AlGaMgSe4 in I-4, tetragonal (pressure: 1 GPa) was studied in GGA-PBEsol (remark: without LO-TO splitting), where its ω_max(Γ) equals 372 1/cm.
Within SevenNet-0 (machine-learned potential), AlB5N6 in P-62m, hexagonal (remark: doubtful: it includes the strain energy of another functional's geometry) is found to have a ΔE_f of -1.12 eV per atom.
Within GGA-PBEsol, ZrTa2Nb3N6 in Cm (+0.75% uniaxial strain along [001]) is found to have an a-axis lattice constant of 12.16 Å, a lattice constant b of 2.980 Å, a unit-cell edge length c of 7.614 Å, a calculated density of 10.58 g/cm3, an average nearest-neighbour interatomic distance of 2.181 Å and a shortest Nb–neighbor distance in the first coordination shell of 2.165 Å.
Within TPSS, Sr2TiRuO6 in I4/m (remark: doubtful: the cells may be in different spin or electronic states, so their differences needn't come from the stated change) is found to have an average DOS within approximately ±0.2 eV of the Fermi level of 0.220 states/eV per atom.
Within GGA-PBEsol, CuAuRb2O4 in Amm2, orthorhombic is found to have a ΔE_f of -0.92 eV per atom.
ZnCdAl in P4mm (-1% uniaxial strain along [110]) was studied in GGA-PBEsol, where its mean ε_trans equals 0.248 %.
Within GGA-PBEsol, an ultrathin sheet of GaIn5Se6 (+1% in-plane biaxial strain) is found to have an average nearest-neighbour interatomic distance of 2.599 Å, a thickness d from the bottommost to the topmost atom of 5.375 Å, a shortest Ga–neighbor distance in the first coordination shell of 2.478 Å and a maximum distance from Ga to its first-shell neighbors of 2.616 Å.
antifluorite rubidium sulfide in Fm-3m, cubic ((001) in-plane biaxial strain of -1%) was studied in GGA-PBE, where its V/N equals 39.0 Å³ per atom. In experiments on unstrained Rb2S (Fm-3m), the volume is 37.31 Å³/atom (diffraction).
Within r²SCAN, SnFCl in P4/nmm, tetragonal (at the lattice parameters of PbFCl) (remark: without LO-TO splitting) is found to have an ω_max(Γ) of 282 1/cm.
NaBiO2 in P4mm was studied in PBE+D3(BJ), where its ΔE_f equals -1.28 eV per atom.
Ta2LiRbO6 in Pmm2, orthorhombic was studied in SCAN (remark: doubtful), where its reciprocal of the direction-averaged inverse hole effective mass equals 1.721 m0.
Within HSE06@PBE, rock-salt strontium oxide in Fm-3m, cubic (+2% strain along the [001] axis, no transverse cell relaxation) is found to have a theoretical E_gap of 4.98 eV. Experiment gives unstrained SrO (Fm-3m) a band gap of 5.7 eV.